Computed values

Measurements on C8H12Cl4N4O2V2 (P-1) at ambient pressure find a volume of 13.76 Å³/atom (120 K, diffraction). PET-OMat-S+D3(BJ) (machine-learned potential) predicts that C₈H₁₂Cl₄N₄O₂V₂ (space group P1̄, #2) (at p = 0.5 GPa) has a cell volume per atom of 12.5 Å^3/atom.

GGA-PBEsol gives BaIn₂ (space group Imma, #74) a cell volume per atom of 31.2 Å^3/atom.

HSE predicts that TaW₇ (space group C2/m, #12) (-1.6% [100] uniaxial strain) has a cell volume per atom of 15.9 Å^3/atom.

BEEF-vdW gives Ba₂HgO₆Ru (space group Fm3̄m, #225) a cell volume per atom of 15.5 Å^3/atom.